Simulation summary

Task: estimate the PBEsol result for monoclinic Sc₃AsS₃ [Cm, no. 8].
Answer: cell volume per atom 28 Å³/atom

Q: What does SevenNet-l3i5 (machine-learned potential) give for tetragonal Cd₄Rh₂Mn [P4/mmm, no. 123]?
A: The G_VRH is 21.31 GPa, the Hill-averaged Young's modulus is 59.12 GPa, the single-crystal elastic constant C11 is 127.1 GPa, the single-crystal elastic constant C12 is 48.48 GPa, the single-crystal elastic constant C13 is 84.64 GPa and the single-crystal elastic constant C33 is 101.9 GPa.

Q: What does PBEsol+D3(BJ) give for tetragonal SeO₂ [P4₂/mbc, no. 135] (at 4.5 GPa)?
A: The cell volume per atom is 13 Å³/atom.
In experiments on SeO2 (P42/mbc) at ambient pressure, the volume is 14.65 Å³/atom (173 K, diffraction).

Q: What does PBEsol give for tetragonal MgNaAsO₄ [I-4, no. 82]?
A: The single-crystal elastic constant C33 is 50.96 GPa, the single-crystal elastic constant C44 is 19.84 GPa, the Voigt-Reuss-Hill Poisson ratio ν_VRH is 0.327, the longitudinal sound speed in the polycrystalline material is 4.887 km s⁻¹, the polycrystalline transverse sound velocity is 2.477 km s⁻¹ and the elastic Debye temperature θD is 332.7 K.

Q: What does HISS give for orthorhombic PdZrSi [Pnma, no. 62]?
A: The calculated bandgap energy is 0.0 eV.

Q: What does TASK give for hexagonal ZnHgSSe [P6₃mc, no. 186]?
A: The electron effective mass is 0.13 mₑ.

Q: What does vdW-DF2 give for tetragonal AlFe₂Ti [P4/mmm, no. 123] (-2.25% (100) biaxial strain)?
A: The DOS within ~0.2 eV of EF is 1.177 states/eV per atom, the Fermi-surface average of vF is 1.966 10⁵ m/s, the degree of spin polarisation around EF is -30.62 %, the maximum site-projected spin moment is 0.216 Bohr magnetons, the E_strain is 14.06 meV atom⁻¹ and the mean biaxial stress (tension positive) is -7.635 GPa.

Task: estimate the GW (G₀W₀@PBE) result for CuS2TaO7 [Cmcm].
Answer: E_onset (α = 10 μm⁻¹) 5.503 eV, reflectivity R(λ = 589 nm) 11.16 %, refractive index n (λ = 589 nm) 2.003, extinction coefficient k at 589 nm 0.000, refractive index n (λ = 193 nm) 2.546 and extinction coefficient k at 193 nm 0.257